First-principles data

formula	space group	case	method	remark	result	observed
trigonal BaSi2	-	neutral K at an interstitial site, periodic cell with 54 atoms	r2SCAN+rVV10	doubtful: the cells may differ in a second way, such as a distortion that only some of them made, so their differences needn't come from the stated change	N(E) within ~0.4 eV of EF 0.304 states/eV per atom	-
CoMoAs2	No. 194	(10-10) surface plane, thickness t = 8.9 Å	r2SCAN+rVV10	-	N(E) within ~0.2 eV of EF 0.743 states/eV per atom	-
Ca2AlNbO6	No. 14	-	DFT (PBEsol)	-	Debye temperature from elastic constants 723.7 K	-
SiGeC2	No. 8	-	SCAN	doubtful: it includes the strain energy of another functional's geometry	enthalpy of mixing ΔH_mix from the P63mc end members SiC and GeC 8.070 meV per atom	-
Co4PdSe8	No. 119	Zn dopant on a Co site, site fraction 1/8	PET-OMat-S (machine-learned potential)	-	substitution energy E_sub 0.5 eV	-
BaMg2AuSi	No. 42	-	MS-PBEl	-	calculated band gap 0.0 eV	-
Sc5Se4S	I4/m	-	DFT-LDA	doubtful: the average over energy may be far from the value at the Fermi level itself, and can even change the other way	N(E) within ~0.4 eV of EF 0.530 states/eV per atom	-
CoNiAl5	No. 8	-	r2SCAN meta-GGA	-	N(E) within ~0.4 eV of EF 0.399 states/eV per atom; DOS spin polarization near EF -13.10 %; highest spin moment of any atom 0.920 Bohr magnetons	-
Sc3Pd2Ga4	No. 174	-	r2SCAN meta-GGA	-	volumetric mass density 6.669 g/cm³; mean nearest-neighbor separation 2.665 Å; mean bond length at the Ga site for 4-fold coordination 2.647 Å	-
Co2ZnGe	No. 123	(110) surface plane, thickness t = 4.0 Å	r2SCAN meta-GGA	-	E_surf 1.2 J/m2	-
heazlewoodite-type Ni3Se2	-	(10-10) surface plane, thickness t = 8.6 Å	HSEsol	-	calculated band gap 0.0 eV	-
YPtPdIn	No. 216	(110) surface plane, thickness t = 4.7 Å	r2SCAN+SOC	-	N(E) within ~0.2 eV of EF 0.482 states/eV per atom	-
La2O	No. 123	(110) surface plane, thickness t = 5.1 Å	r2SCAN meta-GGA	-	E_vac − EF 2.3 eV	-
Pt10CdSbSi2	I4/mmm	-	HSEsol	-	calculated band gap 0.0 eV	-
Zr6CoSn2	P-62m	neutral Zr vacancy (14-fold site), 27-atom cell	DFT-LDA	-	N(E) within ~0.4 eV of EF 1.059 states/eV per atom	-
BaPdZnAl	No. 160	(11-20) surface plane, thickness t = 8.7 Å	WC	-	E_vac − EF 2.6 eV	-
Sc4SiAsS2	No. 10	Sn dopant on an As site, site fraction 1/4	DFT (PBEsol)	doubtful: the average over energy may be far from the value at the Fermi level itself, and can even change the other way	N(E) within ~0.4 eV of EF 0.313 states/eV per atom	-
CoPt4	-	(10-11) film, about 7 Å thick ({733} on the underlying cubic axes), with Pd for the outermost Pt	HSE06 hybrid DFT	-	calculated band gap 0.0 eV	-
K2NiF4-type Sr2TiO4	-	Se dopant on an O site (next to 2 Ti), site fraction 1/20	HSE06 hybrid DFT	-	substitution energy E_sub 6.1 eV	-
Zr6AlAs2	No. 189	(10-10) surface plane, thickness t = 6.3 Å	HISS	-	E_vac − EF 3.6 eV	-
Cd6S5Se	Cm	neutral Cd vacancy (site 3 of 6), 36-atom cell	MS2	doubtful: the moment doesn't fit the electron count, so bands are partly filled on this k-mesh	total magnetization of the cell 1.266 Bohr magnetons; highest spin moment of any atom 0.245 Bohr magnetons	-
post-perovskite MgGeO3	-	Au dopant on a Mg site, site fraction 1/6	HSE06 hybrid DFT	-	calculated maximum gap around the Fermi energy 2.293 eV; calculated highest occupied to lowest unoccupied eigenvalue gap 2.293 eV; total magnetization of the cell 1 Bohr magnetons; highest spin moment of any atom 0.556 Bohr magnetons	undoped MgGeO3 (Pbca): optical gap 5.68 eV (polycrystal, 295 K, diffuse reflectance)
antiperovskite La3InN	-	neutral N vacancy, periodic cell with 40 atoms	r2SCAN meta-GGA	-	average outward breathing displacement of the defect's nearest neighbours 0.121 Å; largest host-atom relaxation distance 0.121 Å	-
TiRh2Sn	No. 139	(100) surface plane, thickness t = 8.2 Å	HSE06 hybrid DFT	-	N(E) within ~0.2 eV of EF 0.497 states/eV per atom	-